First-principles data

At the r2SCAN meta-GGA level, Ta2NbPd2 [I4/mmm] shows a root-mean-square Fermi velocity of 4.66 10⁵ m/s.
At the r²SCAN, for the best-conducting or the mean polarisation level, MgHg2 [I4/mmm] shows an energy of the lowest plasmon for the best-conducting or the mean polarisation of 7.88 eV.
At the r²SCAN+rVV10 level, PdGeS [Pmn21] shows a volume of 18 Å³/atom.
According to r2SCAN meta-GGA, Cu2Al [P-62m] has a volume of 12 Å³/atom.
According to r2SCAN meta-GGA, RbAuCl3 [C2/m] has an electron effective mass of 0.29 m_e.
According to r²SCAN+rVV10, silver(I) metaphosphate [P212121] has a volume of 14 Å³/atom. When AgPO3 (P21/c) is measured, the volume is 13.24 Å³/atom (293 K, diffraction).
According to r2SCAN meta-GGA, Ca2ScVO6 [R3] has a magnetic moment of 0.0 μB/atom.
According to rev-vdW-DF2, phosphorus(III) iodide [P31m] has a magnetic moment of 0.0 μB/atom.